First-principles data

crystal  symmetry  system  experiment  method  remark  calculated band gap Eg [eV]
CoNiAl2  -  (110) film, about 8 Å thick, with Fe for the outermost Al  -  GGA-PBEsol  -  0.0
AlBP2  P-4m2  -  -  HSE  doubtful: the pseudopotential, basis or grid may have caused an error  1.5
KAg2SbTe4  I-42m, tetragonal  -  -  GGA-PBEsol  -  0.2
PtCu2  P-3m1, trigonal  -  -  LDA (VWN)  -  0.0
GeSi2O6  C222, orthorhombic  -  -  HSE03  -  6.3
beta-silicon carbide  -  -  band gap = 2.36 eV (3C, 298 K)  GGA-PBE  -  1.4
ScInO3  R3c  -  -  B3LYP  -  4.5
Ta3Nb3P2N4  P1, triclinic  -  -  GGA-PBEsol  -  0.0
VMoAs2  P-3m1, trigonal  (10-10) surface, 8.6 Å slab  -  GGA-PBE  -  0.0
α-MgH2  P42/mnm  (001) surface, 4.5 Å film  -  PBEsol+D3(BJ)  -  2.9
CaAl2SnO6  R-3  -  -  PBE+D3(BJ)  -  4.1
alpha-lead(II) oxide  P4/nmm, tetragonal  two-dimensional structure, 4-layer-thick film  PbO (P4/nmm): band gap = 1.94 eV (an indirect gap, at 300 K, by optical absorption, on a single crystal)  HSE06@PBE  -  2.3